Simulation summary

According to r2SCAN meta-GGA, GaB2N2P (I-4m2) (ε_biax = +1.2% in the (001) plane) has an average volume per atom of 9.8 Å3/atom.
At the DFT (PBEsol) level, TaNb3Ru4Sb4 (P-43m) shows an incompressibility of 188 GPa.
At the r2SCAN meta-GGA level, CaCAs2 (R-3m) shows a conduction-band effective mass of 0.95 mₑ.
At the PET-OMAD-S (machine-learned potential) level, Al2RhIr (P4/mmm) shows a Hill shear modulus of 107.3 GPa, a VRH-averaged elastic modulus E of 275.1 GPa, a highest phonon frequency at q = 0 for the cell used in the calculation of 346.5 cm⁻¹, an E_mix (ref. IrAl and RhAl, both Pm-3m) of -4.184 meV/atom, a ν (Hill average) of 0.281 and a longitudinal sound velocity vl (polycrystalline) of 5.675 km/s.
According to MS2, B2 IrAl (Pm-3m) (at 5 GPa) has an average Fermi velocity of 4.948 10⁵ m/s.
When SiO2 (P42/mnm) is measured, the optical gap is 8.75 eV (single crystal, 290 K, optical absorption threshold). At the DFT (PBEsol) level, rutile-type silica shows a calculated Eg of 5.48 eV.
According to PBE+D3(BJ), B2NP (Amm2) has an incompressibility of 164 GPa.
At the DFT (PBEsol) level, Li2HCl (P4/mmm) shows an elastic Debye temperature θD of 574.3 K.
Experiment gives Li3P (P63/mmc) a = 4.264 Å (hexagonal) and a density of 1.43 g/cm³ (hexagonal). According to DFT (PBEsol), hexagonal lithium phosphide has a length of lattice vector a of 4.230 Å and a calculated density of 1.469 g/cm3.
According to revPBE+D3(BJ)+SOC, lithium antimonide (Li3Sb) (Fm-3m) has a reciprocal of the direction-averaged inverse hole effective mass of 0.246 mₑ.
Experiment gives Al (Fm-3m) a plasma energy of 14.98 eV and a product of resistivity and mean free path of 7.6 10⁻¹⁶ Ω m² (single crystal, by Fuchs' model, residual resistivity against thickness). At the r2SCAN meta-GGA level, fcc aluminum shows a density of electronic states g(E) within roughly 0.2 eV on either side of the Fermi level of 0.357 states/eV per atom, an average Fermi velocity of 15.30 10⁵ m/s, a ħω_p (directional average) of 12.34 eV and a direction-averaged ρλ of 5.354 10⁻¹⁶ Ω m².
According to PET-OMat-S+D3(BJ) (machine-learned potential), half-Heusler TiCoAs (F-43m) has an incompressibility of 174 GPa.
According to MS2, LaAl6 (Pm-3m) has an enthalpy of formation of 0.48 eV/atom.
Experimentally, TlCuTe2 (phase not stated) has a formation enthalpy of -72.6 kJ/mol, or -0.188 eV/atom (298 K, EMF). According to PET-OMAD-S (machine-learned potential), chalcopyrite TlCuTe2 has an enthalpy of formation of -0.07 eV/atom.
Experimentally, SrS (face-centred cubic, Fm-3m) at ambient pressure has a band gap of 4.3 eV. According to DFT (PBE), rocksalt strontium sulfide (at 4 GPa) has a calculated Eg of 2.37 eV.
According to PET-MAD-S 1.6 (machine-learned potential), zinc-blende InP (F-43m) (-1% biaxial strain in the (001) plane) has an E(ε) − E(0) of 1.323 meV/atom and a mean in-plane stress σ∥ (positive = tensile) of -0.824 GPa.
When TiAl3 (I4/mmm) at ambient pressure is measured, the Debye temperature is 681 K (single crystal, 295 K, from elastic constants, ultrasonic velocities). At the DFT (PBEsol) level, D022 titanium trialuminide (at 6 GPa) shows an elastic Debye temperature θD of 719.7 K.
According to DFT (PBE), diruthenium phosphide (Ru2P) (Fm-3m) has an incompressibility of 248 GPa.
In the lab, GaN (P63mc) at ambient pressure shows a shear modulus of 118 GPa, a Young's modulus of 320 GPa, a C12 of 145 GPa (298 K) and a C13 of 106 GPa (single crystal, 300 K). In the lab, GaN (hexagonal, P63mc) at ambient pressure shows a C11 of 377 GPa (single crystal). At the DFT (PBEsol) level, wurtzite GaN (P63mc) (at 3 GPa) shows a Hill shear modulus of 107.2 GPa, a VRH-averaged elastic modulus E of 273.6 GPa, an elastic stiffness c11 of 358.8 GPa, an elastic stiffness c12 of 143.1 GPa and an elastic stiffness c13 of 106.0 GPa.
According to DFT (PBEsol), In2Cu (P-3m1) has an elastic stiffness c33 of 132.0 GPa, an elastic stiffness c44 of 22.97 GPa, a ν (Hill average) of 0.379, a longitudinal sound velocity vl (polycrystalline) of 3.234 km/s, a transverse sound velocity vt of the polycrystalline aggregate of 1.426 km/s and an elastic Debye temperature θD of 176.5 K.
At the DFT (PBE) level, fluorite-type LuH2 (Fm-3m) shows a density of electronic states g(E) within roughly 0.2 eV on either side of the Fermi level of 0.193 states/eV per atom and an average Fermi velocity of 7.218 10⁵ m/s.
At the DFT (PBEsol) level, Mo2CSi (P-6m2) shows a direction-averaged ρλ of 14.50 10⁻¹⁶ Ω m², a ρλ figure of merit for basal-plane transport of 17.59 10⁻¹⁶ Ω m², a ρ0 × λ (∥ c) of 10.74 10⁻¹⁶ Ω m², a ν (Hill average) of 0.255, a longitudinal sound velocity vl (polycrystalline) of 7.897 km/s and a transverse sound velocity vt of the polycrystalline aggregate of 4.527 km/s.
According to DFT (PBE), B1 magnesium telluride has a ν (Hill average) of 0.225, a longitudinal sound velocity vl (polycrystalline) of 4.312 km/s, a transverse sound velocity vt of the polycrystalline aggregate of 2.568 km/s and an elastic Debye temperature θD of 283.3 K.
According to DFT (PBEsol), Ru2GeTi (P4/mmm) has an enthalpy of formation of -0.58 eV/atom.